Computed values

Within MACE-MPA-0 (machine-learned potential), FeNiB2 (Imma) is found to have a volume of 7.9 Å³/atom. Within r²SCAN+D3(BJ), AsCl3 (R-3) (pressure: 6 GPa) is found to have a volume of 21.9 Å³/atom. Within SevenNet-0 (machine-learned potential), ClF6Rb (R-3m) (remark: doubtful: it relaxed to a cell whose proportions differ from the given one's by over 8%) is found to have a volume of 18.5 Å³/atom. Within rev-vdW-DF2, nickel platinum oxide (NiPt3O8) (P-3m1) (biaxially strained by +0.75% in the (0001) plane) is found to have a volume of 11.4 Å³/atom. Within PET-OMAD-S+D3(BJ) (machine-learned potential), Li2CdGeSe2Te2 (Fmm2) is found to have a volume of 25.6 Å³/atom. silver cobalt iridium telluride (Ag4Co3IrTe8) (R-3m) was studied in MACE-MPA-0 (machine-learned potential), where its volume equals 25.6 Å³/atom. Within HSE06, Ag3O4P (P-43n) (-1.6% axial strain in the [001] direction) is found to have a volume of 13.9 Å³/atom. Experimentally, unstrained Ag3O4P (P-43n) has a volume of 13.68 Å³/atom (diffraction). strontium indium gold nitride (Sr4In3AuN4) (I4mm) (biaxially strained by -0.75% in the (001) plane) was studied in PBEsol, where its volume equals 19.3 Å³/atom. Ti2PtS6 (C2/m) (at 6 GPa) was studied in MACE-MPA-0+D3(BJ) (machine-learned potential), where its volume equals 17.0 Å³/atom. Li3In (I4/mmm) was studied in rev-vdW-DF2, where its volume equals 18.6 Å³/atom. TiV3Pb2Ge2 (P3m1) was studied in PBEsol, where its volume equals 18.0 Å³/atom. Within PBEsol, CdSSeZn (P6_3mc) (biaxially strained by +1% in the (10-10) plane) is found to have a volume of 23.7 Å³/atom.